DFT results

Calculations on L12 AlPt3 (biaxial ε_∥ = -1.2%, (001) plane) with MEAM (force field) (remark: without LO-TO splitting) yield an ω_max(Γ) of 370 cm⁻¹.

Calculations on Hf2ScN (P63/mmc) (on the lattice of Hf2InN) with PBEsol (remark: without LO-TO splitting) yield an ω_max(Γ) of 508 cm⁻¹.

Calculations on AlRhMo2 (Pmmm) with r2SCAN (remark: without LO-TO splitting) yield an ω_max(Γ) of 348 cm⁻¹.

With SevenNet-l3i5 (machine-learned potential), we obtain for BaMgAl3 (I-4m2) (remark: without LO-TO splitting) an ω_max(Γ) of 271 cm⁻¹.

Calculations on Pt4Ti3 (I4/mmm) (+0.8% [100] uniaxial strain) with PET-MAD-S 1.6 (machine-learned potential) (remark: without LO-TO splitting) yield an ω_max(Γ) of 249 cm⁻¹.

Calculations on InGa2BP4 (R3m) with GFN1-xTB (tight binding) (remark: without LO-TO splitting) yield an ω_max(Γ) of 649 cm⁻¹.

Calculations on Cd5S4Se (R3m) with PBEsol (remark: without LO-TO splitting) yield an ω_max(Γ) of 293 cm⁻¹.

Calculations on Rh3Ru (Pmmm) with BEEF-vdW (remark: without LO-TO splitting) yield an ω_max(Γ) of 219 cm⁻¹.

With PBE0+SOC, we obtain for PbCsO6I (P312) (remark: without LO-TO splitting) an ω_max(Γ) of 702 cm⁻¹.

With r2SCAN, we obtain for HgSn2Pb2S5 (Cm) (biaxial ε_∥ = -0.75%, (010) plane) (remark: without LO-TO splitting) an ω_max(Γ) of 333 cm⁻¹.

Experiment gives CsI (Pm-3m) a highest zone-centre phonon of 63.71 cm⁻¹ (measured phonon dispersion). With LDA, we obtain for B2 CsI (remark: without LO-TO splitting) an ω_max(Γ) of 68 cm⁻¹.

Calculations on Ga4InAs5 (I-4) with PET-OMAD-S (machine-learned potential) (remark: without LO-TO splitting) yield an ω_max(Γ) of 253 cm⁻¹.

Calculations on Li2NaAuO (P4/mmm) with PBEsol (remark: doubtful: two programs disagree under PBEsol; without LO-TO splitting) yield an ω_max(Γ) of 452 cm⁻¹.

With r2SCAN, we obtain for HfCdAu2Se2Te2 (Fmm2) (remark: without LO-TO splitting) an ω_max(Γ) of 224 cm⁻¹.

Measurements on unstrained InAgSe2 (I-42d) find a highest zone-centre phonon of 219 cm⁻¹ (single crystal, polarised far-infrared reflectivity at room temperature). With r2SCAN, we obtain for InAgSe2 (R-3m) (uniaxial ε_[1-100] = +1.5%, ε_⊥ = 0) (remark: without LO-TO splitting) an ω_max(Γ) of 172 cm⁻¹.

With PBEsol+D4, we obtain for MgRbH2F (P4/mmm) (+0.75% [110] uniaxial strain) (remark: without LO-TO splitting) an ω_max(Γ) of 1099 cm⁻¹.